r2SCAN meta-GGA gives orthorhombic MnBe₂O₃ [Imm2] a net magnetization of 0.0 μB per atom.
PBEsol+DMFT at 600 K with a fixed double counting gives NbVCo4Zn2 [P4/mmm] (double counting: fixed, kelvin: 600) a magnetic-ion share of the DMFT DOS at the gap edge where that share is smaller (0 if gapless or if a wide band sets the gap) of 0.0 %.
r2SCAN meta-GGA gives Li4EuYbSn2 [P4/mmm] a density of 5.85 g/cm^3, a decomposition energy (negative if stable) of 4 meV per atom, a cohesive energy of 2.67 eV atom⁻¹ and a N(EF) of 0.19 per eV per atom.
HSE06 hybrid DFT gives tetragonal ordered Cs₀.₅Rb₁.₅O [P4̄m2] a calculated band gap of 2.7 eV.
r2SCAN meta-GGA gives cubic PtGeAs [P2₁3] a net magnetization of 0.0 μB per atom.
r2SCAN meta-GGA gives monoclinic KNiSe₂H [P2₁/m] a volume per atom of 23 Å^3/atom.
r2SCAN+U gives triclinic MoAlLi₂O₄ [P1̄] (non-spin-polarized) a volume per atom of 9 Å^3/atom.
DFT (PBE) gives hexagonal Ga₄Nb₅ [P6₃/mcm] a volume per atom of 17 Å^3/atom. As measured, it has a volume of 16.60 Å³/atom (diffraction).
r2SCAN meta-GGA predicts that monoclinic Cr₃MnZn₂O₈ [C2] has a max. atomic moment of 3.26 μB, a magnetization of 0.00 T and an energy by which FM order is favored over the best competing order of -38.4 meV per magnetic atom.
DFT (PBE) gives orthorhombic BeCoB [Pnma] a net magnetization of 0.0 μB per atom.
r2SCAN meta-GGA predicts that zincite (ZnO) has a density of 5.72 g/cm^3, a decomposition energy (negative if stable) of -971 meV per atom and a cohesive energy of 3.79 eV atom⁻¹. Experiment gives ZnO (P63mc) a density of 5.606 g/cm³ (zincite) and a cohesive energy of 728.18 kJ/mol (enthalpy of atomisation at 298.15 K).
r2SCAN+rVV10 predicts that beta-V₂O₅ has a bulk elastic modulus of 65 GPa. When V2O5 (Pmmn) is measured, the bulk modulus is 50 GPa.